Calculated properties

As measured, MgO (Fm-3m) has a band gap of 8.0 eV (probably optical gap). At the DFT-PBEsol level, B1 magnesia shows a theoretical band gap of 4.63 eV.

At the DFT-PBE level, Ca3ZnF8 (#65) shows a lowest q = 0 optical phonon frequency ν_opt (minus sign if imaginary) of -64.14 1/cm.

At the DFT-PBEsol level, ordered Cd0.5Zn0.5S0.5Se0.5 (#156) (constrained to the MgZnSSe lattice) shows a CBM effective mass of 0.11 m_0.

At the DFT-PBE level, K2PdAs2 (Cmcm) (remark: without LO-TO splitting) shows a top zone-centre optical mode of 276 1/cm.

Experiment gives unstrained MnCoSi (Pnma) an ordered moment of 2.6 μB (for Mn, 4.2 K, neutron diffraction). According to DFT-PBE, TiNiSi-type MnCoSi ([010]–[100] shear strain: +4.5%) has a mean density of states in a window of roughly ±0.4 eV centred on EF of 0.654 states/eV per atom, a spin polarization near EF of -24.67 %, a largest atomic spin magnetic moment of 2.920 Bohr magnetons, a strain energy per atom of 8.397 meV/atom and a τ_shear of 4.974 GPa.

According to HSE06@PBE, ordered Mg0.25Cd0.25Zn0.5O (#156) has a theoretical band gap of 1.92 eV.

According to DFT-PBE, ordered W0.25Mo0.75 (#10) (under biaxial strain of +3% in the (001) plane, other dimensions fixed) has a theoretical band gap of 0.00 eV.

At the PET-OMat-S (machine-learned potential) level, Gd3CSb (#221) ([110]–[001] shear strain: +4.5%) shows a strain energy per atom of 5.984 meV/atom and a τ_shear of 1.759 GPa.

According to PET-OMAD-S (machine-learned potential), LaAl2N3 (#164) has a C44 of 69.49 GPa.

At the PBE+U level, Na2CoV3O8 (#161) shows a volume per atom of 11.8 Å^3/atom.

According to HSE06@PBE, ordered Cd0.25Hg0.375Zn0.375S (#156) has a theoretical band gap of 1.16 eV.

At the DFT (LDA) level, TiGeC2 (#186) (biaxially strained by -0.8% in the (0001) plane) shows a volume per atom of 12.0 Å^3/atom.

According to DFT-PBEsol, TaSbO5 (I4mm) has a lattice constant a of 5.283 Å, a length of lattice vector c of 9.235 Å, a mass density of 4.930 g/cm³, a mean nearest-neighbor separation of 1.894 Å, a minimum first-shell coordination distance d_min of O of 1.856 Å and a distance from oxygen to the furthest atom in its first coordination sphere of 1.922 Å.

As measured, unstrained NbAs (I41md) has a band gap of 0 eV (a metal, no gap). At the HSE03 level, niobium monoarsenide (#109) (under biaxial strain of +3% in the (100) plane, other dimensions fixed) shows a theoretical band gap of 0.00 eV.

At the DFT-PBEsol level, ordered MgS0.5Se0.5 (#115) (biaxially strained by +1.2% in the (001) plane) shows a theoretical band gap of 2.61 eV.

At the DFT-r2SCAN level, AuSb4 (C2/c) shows a theoretical band gap of 0.00 eV.

According to PBEsol+D3(BJ), Mg3ZnO4 (Pm-3m) has a compression modulus of 177 GPa.

Experiment gives Ge (Fd-3m) a shear modulus of 56.4 GPa (isotropic-solid value), a Young's modulus of 129 GPa, a C44 of 67.7 GPa (diamond structure, 298 K), a transverse speed of sound of 3.1 km/s (293 K) and a Debye temperature of 374 K. According to BLYP, diamond-cubic germanium has a mean density of states in a window of roughly ±0.2 eV centred on EF of 0.050 states/eV per atom, a Voigt–Reuss–Hill shear modulus of 41.18 GPa, a modulus of elasticity (Hill average) of 97.78 GPa, a C44 of 50.80 GPa, a polycrystalline transverse sound velocity of 2.962 km/s and an elastic Debye temperature θD of 329.5 K.

At the PBE0 level, NaAgO (F-43m) (-2% biaxial strain in the (001) plane) shows a theoretical band gap of 0.82 eV.

According to DFT-PBE, Mn6ZnGeC2 (#123) ([100]–[001] shear strain: +6.75%) has a magnetic moment per atom of 0.85 μB per atom.

According to DFT-PBE, a two-dimensional structure of lead monoxide (in-plane uniaxial ε = +6%, ⊥ shortest lattice translation, other dimensions kept constant) has a mean nearest-neighbor separation of 2.364 Å, a thickness between the outermost atoms of 2.279 Å, a minimum first-shell coordination distance d_min of O of 2.364 Å and a distance from oxygen to the furthest atom in its first coordination sphere of 2.407 Å.

According to PET-OMAD-S+D3(BJ) (machine-learned potential), ordered InTe0.25Se0.25S0.5 (#156) has an E_f of -0.43 eV per atom.

According to SevenNet-l3i5+D3(BJ) (machine-learned potential), SbSc3O6 (#146) has a compression modulus of 121 GPa.

According to rev-vdW-DF2, NaPF4 (#166) has a hole effective mass (harmonic mean over directions) of 3.553 m_0.

According to DFT-PBEsol, Hg5Se4Te (Cm) (on the lattice of Cd5Se4Te) has a mean nearest-neighbor separation of 2.650 Å and an avg. NN distance at the Hg site (4 neighbors) of 2.673 Å.

According to DFT (LDA), niobium monophosphide (#109) has a volume per atom of 15.5 Å^3/atom.

According to mBJ, lutetium scandium oxide (#160) (constrained to the InScO3 lattice) has a CBM effective mass of 0.96 m_0.

At the DFT-r2SCAN level, cubic perovskite CsHgF3 shows a theoretical smallest direct gap of 3.517 eV.

Experimentally, unstrained Fe (Im-3m) has a band gap of 0 eV (a metal, no gap). According to DFT-PBE, bcc Fe (Im-3m) (+1.5% biaxial strain in the (001) plane) has a theoretical band gap of 0.00 eV.

In the lab, WN (δ, WC-type, P-6m2) shows a formation enthalpy of -24.5 kJ/mol (298 K). According to PET-OMAD-S (machine-learned potential), WN (I4/mmm) has an E_f of -0.29 eV per atom.

At the PET-OMat-S (machine-learned potential) level, TiWCu2 (#123) shows a lowest q = 0 optical phonon frequency ν_opt (minus sign if imaginary) of 118.2 1/cm.

According to DFT-r2SCAN, In2ScGaO6 (#187) has a volume per atom of 12.2 Å^3/atom.